Simulation summary

crystal; space group; case; method; remark; formation energy [eV per atom]; observed
gallium aluminum oxide (GaAlO3); R32; -; GGA-PBE; doubtful: it includes the strain energy of another functional's geometry; -2.37; -
HfO2; Pca21; -; GGA-PBEsol; -; -3.61; HfO2 (phase not stated): formation enthalpy = -271.5 kcal/mol (298 K)
tungsten molybdenum selenide (WMoSe4); C2/m; sheet, 1 layer thick; PBE+D3(BJ); -; -0.51; -
spinel Y2CdSe4; -; -; r2SCAN+rVV10; doubtful: it includes the strain energy of another functional's geometry; -1.78; -
SnSi5C6; Pm; -; r²SCAN; -; -0.10; -
platinum telluride (PtTe); R-3m; -; PBE+D3(BJ); -; -0.32; -
Pd5PtGe3; Amm2; -; vdW-DF-cx; doubtful: it includes the strain energy of another functional's geometry; -0.49; -
indium(II) selenide; R3m; sheet, 1 layer thick; PBE+D3(BJ); -; -0.42; -
W2MoS6; Cm; -; optB88-vdW; doubtful: it includes the strain energy of another functional's geometry; -1.04; -
Ga5Sb2P2As; Pm; -; PET-MAD-S 1.6 (machine-learned potential); -; -0.33; -
Co2Cu2In3Al3; Pm; -; PET-OMat-S (machine-learned potential); -; -0.14; -
CuBiOTe; P4/nmm; -; r²SCAN; doubtful: it includes the strain energy of another functional's geometry; -0.60; -
SiGeO4; P63mc; -; GGA-PBEsol; doubtful: it includes the strain energy of another functional's geometry; -2.21; -
Mo4Se5S3; -; sheet; GGA-PBEsol; -; -0.81; -
Sc2GeSiO7; Cm; -; GGA-PBE; -; -2.83; -
antifluorite dimagnesium silicide; -; -; MACE-MPA-0 (machine-learned potential); -; -0.11; formation enthalpy = -67 kJ/mol
Bi4Se3S3; P2/m; -; LDA; -; -0.40; -
In7Te10; R32; -; PBE+D3; doubtful: it includes the strain energy of another functional's geometry; -0.32; -
Ag2CuSn intermetallic; Pmm2; -; r²SCAN; -; 0.09; -
cobalt nickel silicide (CoNiSi4); C2/m; -; GGA-PBE; -; -0.45; -
Cd4HgS5; R3m; -; GGA-PBEsol; -; -0.53; -
Ga3As2Sb; P3m1; -; AM05; doubtful: it includes the strain energy of another functional's geometry; -0.25; -
titanium platinum silicide (TiPtSi2); Pmn2_1; -; GGA-PBEsol; -; -0.66; -
Mg2ZnO3; Immm; -; PW91; -; -2.39; -
yttrium silver lead silicide (Y3Ag3Pb2Si); P-62m; -; LDA; doubtful: it includes the strain energy of another functional's geometry; -0.50; -
HfZrTiN3; Imm2; -; GGA-PBEsol; -; -1.94; -
Lu4AlGa3O12; R3; -; PBE+D3(BJ); doubtful: it includes the strain energy of another functional's geometry; -2.78; -
hafnium tungsten oxide (HfW3O8); Pmmm; -; GGA-PBEsol; -; -2.24; -
strontium gallium nitride (Sr3GaN3); P6_3/m; -; PW91; -; -0.92; -
AlIn2GaP3As; Cm; -; r²SCAN; doubtful: it includes the strain energy of another functional's geometry; -0.48; -
Ga3PAsSb; Imm2; -; GGA-PBEsol; -; -0.23; -
NaLiBa5CaN2; Amm2; -; r²SCAN; doubtful: it includes the strain energy of another functional's geometry; -0.36; -